DFT results

cubic barium aluminum niobium oxide (Ba₂AlNbO₆) in Fm3̄m by DFT (PBEsol) => bulk modulus 174 GPa
orthorhombic MnGa₂PO₈ in Cmmm by r2SCAN meta-GGA => volume 9.1 Å³/atom
BaCu2Se4 in I41/a by MACE-MPA-0 (machine-learned potential) => formation energy -0.61 eV/atom
CeIrCoSi2 in I-4m2 by rMS-RPBEl => density of states within about 0.2 eV of the Fermi level 0.885 states/eV per atom
TiNb5NiPt in Pmm2, +1.5% biaxial strain in the (100) plane by HISS+SOC => computed band gap 0.00 eV
monoclinic C₂₂H₁₆N₂ in P2₁/c by HSE06+D3 => computed smallest direct gap 2.956 eV
trigonal HgBe₇S₅Se₃ in P3m1 by vdW-DF2 => hole mass (harmonic mean over directions) 0.732 m_e, median energy of the optical transitions 6.741 eV
B2 CoFe in Pm3̄m by r2SCAN meta-GGA => magnetic moment 2.41 μB/atom [expt.: net moment = 2.42 μB/atom (at room temperature, by vibrating sample magnetometry, on an annealed powder)]
Bi2S3 in R-3c by MACE-MPA-0 (machine-learned potential) => volume 28.4 Å³/atom [expt.: Bi2S3 (Pnma): volume = 25.35 Å³/atom (diffraction)]
hexagonal cesium europium telluride (CsEuTe₂) in P6₃/mmc by r2SCAN meta-GGA => density of states within about 0.2 eV of the Fermi level 0.802 states/eV per atom, spin polarisation near the Fermi level 76.86 %, largest spin moment on one atom 6.287 μB
MgIrLi2 in I4/mmm by optB86b-vdW (remark: without LO-TO splitting) => highest zone-center phonon 438 cm-1
tetragonal potassium silver bromide (K₂AgBr₇) in I4/mmm by LAK => computed smallest direct gap 0.664 eV
rhombohedral potassium lithium lanthanum chloride (KLi₂LaCl₆) in R3 by r2SCAN meta-GGA (remark: doubtful) => hole mass (harmonic mean over directions) 2.440 m_e
Ag7Ge in Fm-3m, +0.5% biaxial strain in the (001) plane by r2SCAN meta-GGA => volume 17.4 Å³/atom
tetragonal intermetallic Cr₂NiCu in P4/mmm by r2SCAN meta-GGA => volume 12.0 Å³/atom
TiSi2-type TiGe₂, uniaxially strained by +2% along [100] by HISS+SOC => computed band gap 0.00 eV [expt.: unstrained TiGe2 (Fddd): band gap = 0 eV (metallic, no gap)]